{"formula": "Sc4Y3LaO12", "sg": "Pm", "case": "Lu atom occupying a Sc lattice site (site 2 of 2), 1 of 8 replaced", "xc": "r²SCAN+rVV10", "calculated largest E_g near the Fermi energy [eV]": 4.632, "calculated occupied-unoccupied gap [eV]": 4.632}
{"formula": "Zr2Hf2SSe7", "sg": "P3m1", "case": "As atom occupying a Se lattice site (site 2 of 7), 1 of 28 replaced", "xc": "TM", "remark": "doubtful: it includes the strain energy of another functional's geometry", "ΔE_sub [eV]": 2.1}
{"formula": "Hf2TaIr", "sg": "P4/mmm", "case": "(110) surface, 9.2 Å film", "xc": "r²SCAN+rVV10", "γ_surf [J m-2]": 2.3}
{"formula": "Al3PdNi2Zr3", "sg": "P-62m", "xc": "DFT-PBEsol", "R(589 nm) [%]": 59.74, "refractive index at 589 nm": 3.618, "extinction coefficient at 589 nm": 3.824, "refractive index at 193 nm": 1.518, "extinction coefficient at 193 nm": 1.845}
{"formula": "SnGa2Au2Sr(11-20) surface", "sg": "P-3m1", "case": "4.5 Å thick layer", "xc": "DFT-HSE06", "remark": "doubtful: it includes the strain energy of another functional's geometry", "γ_surf [J m-2]": 0.6}
{"formula": "Zn2CdSTe2(11-20) surface", "sg": "P3m1", "case": "6.4 Å thick layer", "xc": "r²SCAN+SOC", "EA [eV]": 3.6}
{"formula": "yttrium niobate (YNbO4)", "sg": "P2/c", "case": "Ta atom occupying a Nb lattice site, 1 of 4 replaced", "xc": "DFT-PBEsol", "calculated largest E_g near the Fermi energy [eV]": 3.476, "calculated occupied-unoccupied gap [eV]": 3.476, "experiment": "undoped YNbO4 (monoclinic fergusonite, C2/c): band gap 4.55 eV (powder, UV-vis diffuse reflectance)"}
{"formula": "KB3S5", "sg": "P1", "xc": "DFT-r2SCAN", "cell length a [angstrom]": 5.478, "b-axis length [angstrom]": 6.068, "c-axis length [angstrom]": 6.215}